| Formula | Space group | Case | Method | Remark | Result | experiment |
|---|---|---|---|---|---|---|
| SnSTe | Imma, #74 | - | DFT (r2SCAN) | - | unit-cell edge length a 7.588 angstrom; lattice parameter b 8.367 angstrom; c lattice constant 10.81 angstrom | - |
| A15 Nb3Al | Pm-3n | Pt substituting for Al, 6.25% Pt | DFT (r2SCAN) | - | unit-cell edge length a 5.182 angstrom; average distance from the dopant site to its 12 nearest neighbors 2.900 angstrom; ΔV_atom/V_atom -0.141 % | - |
| In2BPAs2 | Imm2 | - | DFT (r2SCAN) | - | unit-cell edge length a 3.850 angstrom; lattice parameter b 3.898 angstrom; c lattice constant 17.66 angstrom | - |
| GeSi15 | R3, #146 | Al_Si defect (site 5 of 7), 1 out of 30 | DFT (r2SCAN) | - | unit-cell edge length a 9.462 angstrom; c lattice constant 11.51 angstrom; average distance from the dopant site to its 4 nearest neighbors 2.462 angstrom; ΔV_atom/V_atom 0.440 % | - |
| La2ZnN2 | I4/mmm, #139 | Ga_Zn defect, 1 out of 5 | DFT (r2SCAN) | - | unit-cell edge length a 3.765 angstrom; c lattice constant 12.77 angstrom; average distance from the dopant site to its 2 nearest neighbors 2.262 angstrom; ΔV_atom/V_atom 0.100 % | - |
| La4LuScO9 | Cm, #8 | - | DFT (PBEsol) | - | unit-cell edge length a 18.70 angstrom; lattice parameter b 3.913 angstrom; c lattice constant 6.419 angstrom | - |
| MgLa4Ag2Cu | C2/m, #12 | - | DFT (r2SCAN) | - | unit-cell edge length a 9.376 angstrom; lattice parameter b 5.401 angstrom; c lattice constant 9.276 angstrom; D_calc 6.456 g/cm3; mean NN distance 3.147 angstrom; average nearest-neighbor distance around Cu (CN = 8) 3.173 angstrom | - |
| Ti5Ge2Si | Fmmm, #69 | Bi_Si defect, 1 out of 4 | DFT (r2SCAN) | - | unit-cell edge length a 9.401 angstrom; lattice parameter b 9.400 angstrom; c lattice constant 11.73 angstrom; average distance from the dopant site to its 10 nearest neighbors 2.895 angstrom; ΔV_atom/V_atom 2.400 % | - |
| TlSe-type InGaSe2 | I4/mcm | - | DFT (r2SCAN) | - | unit-cell edge length a 8.230 angstrom; c lattice constant 6.096 angstrom | a = 8.051, c = 6.317 Å (X-ray diffraction) |
| Fr2Ag2HfSe4 | C2, #5 | Hg_Ag defect (site 1 of 2), 1 out of 8 | DFT (r2SCAN) | - | unit-cell edge length a 6.463 angstrom; lattice parameter b 14.74 angstrom; c lattice constant 6.364 angstrom; average distance from the dopant site to its 4 nearest neighbors 2.924 angstrom; ΔV_atom/V_atom 2.037 % | - |
| La2Au2Ga | P4/mbm, #127 | - | DFT (r2SCAN) | - | unit-cell edge length a 8.043 angstrom; c lattice constant 3.992 angstrom | - |
| D022 VAl3 | I4/mmm | Sc substituting for Al (site 1 of 2), 1 in 27 | DFT (r2SCAN) | - | unit-cell edge length a 3.774 angstrom; c lattice constant 8.243 angstrom; average distance from the dopant site to its 12 nearest neighbors 2.800 angstrom; ΔV_atom/V_atom 1.609 % | - |
| Sc3TaCo4 | P4/mmm, #123 | - | DFT (PBEsol) | - | unit-cell edge length a 3.066 angstrom; c lattice constant 12.38 angstrom | - |
| PtNi3O6 | R3, #146 | - | DFT (r2SCAN) | - | unit-cell edge length a 4.992 angstrom; c lattice constant 13.48 angstrom | - |
| SrRu2O6 | P-31m, #162 | In_Ru defect, 16.7% In substitution | DFT (r2SCAN) | doubtful: the cells may be in different spin or electronic states, so their differences needn't come from the stated change | unit-cell edge length a 5.273 angstrom; c lattice constant 5.231 angstrom; ΔV_atom/V_atom 2.902 % | - |
| stannite copper cadmium tin selenide | - | Ta_Sn defect, 1 out of 4 | DFT (r2SCAN) | - | unit-cell edge length a 5.858 angstrom; c lattice constant 11.40 angstrom; average distance from the dopant site to its 4 nearest neighbors 2.448 angstrom; ΔV_atom/V_atom -0.453 % | - |